DFT results

monoclinic GdNO₅H₂ (P2₁, #4) was studied in PBE, where its enthalpy of formation equals -1.49 eV/atom. As measured, NaI (Fm-3m) has a shear modulus of 8.4 GPa, a Young's modulus of 22 GPa, a Poisson's ratio of 0.274 (298.15 K), a C11 of 30.3 GPa (NaCl type, single crystal, 298 K) and a C12 of 8.8 GPa (NaCl structure, single crystal, 298 K, adiabatic, ultrasonic). B1 sodium iodide was studied in r2SCAN+rVV10, where its isotropic shear modulus equals 11.0 GPa, its isotropic Young's modulus equals 27.6 GPa, its aggregate Poisson's ratio equals 0.256, its C11 equals 40.9 GPa, its C12 equals 7.9 GPa and its C13 equals 7.9 GPa. hexagonal AlTa₄C₃ (P6₃/mmc, #194) was studied in r2SCANh, where its enthalpy of formation equals -0.69 eV/atom. In experiments on Cr2AlC (P63/mmc), the bulk modulus is 138 GPa (sound velocities). chromium aluminum carbide MAX phase was studied in revPBE, where its bulk modulus equals 167 GPa.